{"formula": "pyrite FeS2", "sg": "Pa-3", "xc": "B3LYP", "calculated band gap [eV]": 3.29}
{"formula": "CsTe3TmZn", "sg": "Cmcm", "xc": "LAK", "volume [Å³/atom]": 37.6, "measured": "volume = 34.86 Å³/atom (153 K, diffraction)"}
{"formula": "In3Pd2", "sg": "P-3m1", "xc": "optB86b-vdW", "formation energy [eV/atom]": -0.46, "measured": "formation enthalpy = -276.2 kJ/mol (powder, 320 K, liquid-tin solution calorimetry)"}
{"formula": "Al2Li3", "sg": "R-3m", "xc": "MACE-MPA-0 (a learned potential that was trained on PBE), at its own relaxed structure and not DFT's", "formation energy [eV/atom]": -0.18}